compound, space group, case, functional, remark, result, expt.
Rb2MnF5, P4/mmm, "Ni substituting for Mn, 1 in 4", r2SCAN meta-GGA, -, c 4.031 Å; average bond length at the dopant site (6 nearest neighbors) 1.977 Å, -
Hf2TiAl3, "P63/mmc, no. 194", -, r2SCAN meta-GGA, -, formation energy per atom -0.42 eV atom⁻¹, -
Ir2PdGa3, P4/mmm, -, PET-OMat-S (machine-learned potential), -, Hill shear modulus 53.58 GPa; VRH Young's modulus 146.0 GPa; C11 289.0 GPa; C12 102.3 GPa; C13 152.3 GPa; C33 204.4 GPa, -
ordered Ga0.5Al0.5Sb, "I-42d, no. 122", "B substitutional on Al, 1 of 10 replaced", GAM, -, computed width of the largest electronic gap close to EF 0.695 eV; computed ε(lowest unoccupied) − ε(highest occupied) 0.695 eV, -
Hf2SnS5Se, Cm, -, HSE06+D3, -, harmonic mean of the directional hole effective masses 0.487 m₀; ΔH_mix relative to Hf3S5Se (Cm) and Sn3S5Se (Cm) 20.10 meV per atom, -
TiNb5Al2C4, "P3m1, no. 156", "Sn substitutional on Nb (site 2 of 5), 1 of 20 replaced", HISS, -, density of states N(E) averaged over approximately EF ± 0.4 eV 0.259 states/eV per atom, -
Pd5S2, "C2/c, no. 15", "(001) surface, 8.0 Å thick", GGA-PBEsol, -, γ_surf 0.97 J/m², -
ZrAu3, "Pmmn, no. 59", -, HSE06 hybrid DFT, -, computed energy gap 0.00 eV, -
ordered Cs0.5Na0.5CdSb, "P-3m1, no. 164", "(11-20) surface, 7.3 Å thick", HSE06 hybrid DFT, doubtful: this k-mesh is coarse for a metal, electron affinity χ 3.25 eV, -
Cu2V2O7, "Fdd2, no. 43", "(010) surface, 10.2 Å thick", HISS, not the ground state, computed energy gap 3.56 eV, "bulk Cu2V2O7 (Fdd2): band gap 2.13 eV (powder, diffuse reflectance)"
HfMn4P2, "P42/mnm, no. 136", -, GGA-PBEsol, without LO-TO splitting, highest Γ-point phonon frequency 486 1/cm, -
ordered ZnS0.125Se0.875, "Cm, no. 8", "neutral S-on-Se antisite (site 5 of 5), 32-atom cell, μi = μi(pure element)", PET-OMat-S (machine-learned potential), -, formation energy E_f -0.17 eV, -
Hf3Ir3Co3AlIn2, Imm2, -, vdW-DF2, -, total magnetic moment per atom 0.25 μB per atom, -
In3Se2, "Fdd2, no. 43", "neutral In-on-Se antisite, 30-atom simulation cell, In-rich chemical potentials", HSE06 hybrid DFT, doubtful: it includes the strain energy of another functional's geometry, formation energy E_f 0.79 eV, -
stannite Cu2CdGeSe4, -, "Ta substitutional on Cd, 1 of 4 replaced", r2SCAN meta-GGA, -, length of lattice vector a 5.800 Å; c 11.12 Å; average bond length at the dopant site (4 nearest neighbors) 2.429 Å; relative change in volume per atom 1.296 %, -
NiSe2, -, "neutral Se vacancy in a sheet, 36-atom simulation cell, Se-rich chemical potentials", r²SCAN+SOC, doubtful: it includes the strain energy of another functional's geometry, formation energy E_f 0.81 eV, -
CuNO3, "R-3c, no. 167", "Si substitutional on N, 1 of 8 replaced", r2SCAN meta-GGA, -, computed ε(lowest unoccupied) − ε(highest occupied) 0.000 eV, -
Ta3Ru, "Fm-3m, no. 225", "neutral Ta-on-Ru antisite, 32-atom simulation cell, Ru-rich chemical potentials", r2SCAN meta-GGA, -, formation energy E_f 0.84 eV, -
Ta2Nb3Ni, "R-3m, no. 166", -, HSE06 hybrid DFT, -, density of states N(E) averaged over approximately EF ± 0.4 eV 0.783 states/eV per atom, -
ordered In0.25Al0.75As0.75Sb0.25, "R3m, no. 160", "(11-20) surface, 6.3 Å thick", HSE06 hybrid DFT, -, γ_surf 0.68 J/m², -
KBaSb, "F-43m, no. 216", "(110) surface, 14.4 Å thick", GGA-PBEsol, -, electron affinity χ 2.26 eV, -
MgIr4, I4/m, "(110) surface, 8.6 Å film", r²SCAN+rVV10, -, work function φ 5.23 eV, -
CeAu4Zn2, I4/mmm, "(100) surface, 6.9 Å film", GGA-PBEsol, -, computed energy gap 0.00 eV, -
TaPt2, "I4/mmm, no. 139", -, AM05, -, density of states N(E) averaged over approximately EF ± 0.4 eV 0.403 states/eV per atom, -